First-principles data

[LDA] Cs2AgVS4 (Fddd): atomic volume = 28.0 Å³/atom; vs lab value: volume 30.87 Å³/atom (diffraction)
[HSEsol] LiInS2 (Pna2_1): calculated electronic band gap = 3.32 eV; vs lab value: band gap 3.57 eV (orthorhombic wurtzite-type (beta-NaFeO2 type), single crystal, 300 K, optical absorption edge)